Simulation summary

## CaMnSi in P4/nmm
PBE results
maximum on-site magnetic moment: 2.93 μ_B
μ_0M_s: 0.00 T
magnitude of the spin polarisation P at the Fermi energy: 0.0 %
lowest energy among non-FM spin configurations, referenced to FM: -50 meV per magnetic atom
observed: ordered moment 3.3 μB (for Mn, roughly, by neutron diffraction)

## CsFe(CO3)2 in R-3
HSE06 results
maximum on-site magnetic moment: 4.10 μ_B
μ_0M_s: 0.00 T
lowest energy among non-FM spin configurations, referenced to FM: -16 meV per magnetic atom

## LiCrV6O8 in C2/m
r2SCAN+U results
maximum on-site magnetic moment: 2.44 μ_B
μ_0M_s: 0.00 T
lowest energy among non-FM spin configurations, referenced to FM: -263 meV per magnetic atom

## UFeSi in Pnma
r2SCAN results
maximum on-site magnetic moment: 1.52 μ_B
μ_0M_s: 0.00 T
magnitude of the spin polarisation P at the Fermi energy: 0.0 %
lowest energy among non-FM spin configurations, referenced to FM: -19 meV per magnetic atom

## EuZn in Pm-3m
r2SCAN results
maximum on-site magnetic moment: 6.90 μ_B
μ_0M_s: 0.00 T
magnitude of the spin polarisation P at the Fermi energy: 0.0 %
lowest energy among non-FM spin configurations, referenced to FM: -68 meV per magnetic atom

## CaFe2AsP in P4/mmm
r2SCAN results
maximum on-site magnetic moment: 2.55 μ_B
μ_0M_s: 0.00 T
magnitude of the spin polarisation P at the Fermi energy: 0.0 %
lowest energy among non-FM spin configurations, referenced to FM: -94 meV per magnetic atom

## TiMn2Ni3Sb3 in Imm2
r2SCAN+rVV10 results
maximum on-site magnetic moment: 4.00 μ_B
μ_0M_s: 0.68 T
magnitude of the spin polarisation P at the Fermi energy: 100 %
lowest energy among non-FM spin configurations, referenced to FM: 51 meV per magnetic atom

## Eu2PCl in R-3m
r2SCAN+rVV10 results
maximum on-site magnetic moment: 6.78 μ_B
μ_0M_s: 1.54 T
magnitude of the spin polarisation P at the Fermi energy: 91 %
lowest energy among non-FM spin configurations, referenced to FM: 20 meV per magnetic atom

## MnCrCl4 in P21212
r2SCAN+U results
maximum on-site magnetic moment: 4.45 μ_B
μ_0M_s: 0.00 T
lowest energy among non-FM spin configurations, referenced to FM: -16.7 meV per magnetic atom

## FeCoP in P4/nmm
r2SCAN results
maximum on-site magnetic moment: 2.43 μ_B
μ_0M_s: 0.00 T
magnitude of the spin polarisation P at the Fermi energy: 0.0 %
lowest energy among non-FM spin configurations, referenced to FM: -14 meV per magnetic atom

## chromium(II) fluoride in Pbam
r2SCAN+U results
maximum on-site magnetic moment: 2.91 μ_B
μ_0M_s: 0.00 T
lowest energy among non-FM spin configurations, referenced to FM: -118 meV per magnetic atom
observed: CrF2 (distorted rutile, P21/c): ordered moment 4 μB (for Cr)

## CoInO3 in P63mc
r2SCAN+U results
maximum on-site magnetic moment: 1.78 μ_B
μ_0M_s: 0.00 T
lowest energy among non-FM spin configurations, referenced to FM: -11 meV per magnetic atom

## PbNbS3 in Pc
r2SCAN results
maximum on-site magnetic moment: 0.37 μ_B
μ_0M_s: 0.00 T
magnitude of the spin polarisation P at the Fermi energy: 0.0 %
lowest energy among non-FM spin configurations, referenced to FM: -14 meV per magnetic atom

## MnV2O5 in Cmcm
r2SCAN+U results
maximum on-site magnetic moment: 4.10 μ_B
μ_0M_s: 0.00 T
lowest energy among non-FM spin configurations, referenced to FM: -7 meV per magnetic atom

## Sr2CrF6 in Immm
r2SCAN+U results
maximum on-site magnetic moment: 3.32 μ_B
μ_0M_s: 0.00 T
lowest energy among non-FM spin configurations, referenced to FM: -2 meV per magnetic atom

## Gd2AuON in P3m1
r2SCAN results
maximum on-site magnetic moment: 6.86 μ_B
μ_0M_s: 0.00 T
lowest energy among non-FM spin configurations, referenced to FM: -4.1 meV per magnetic atom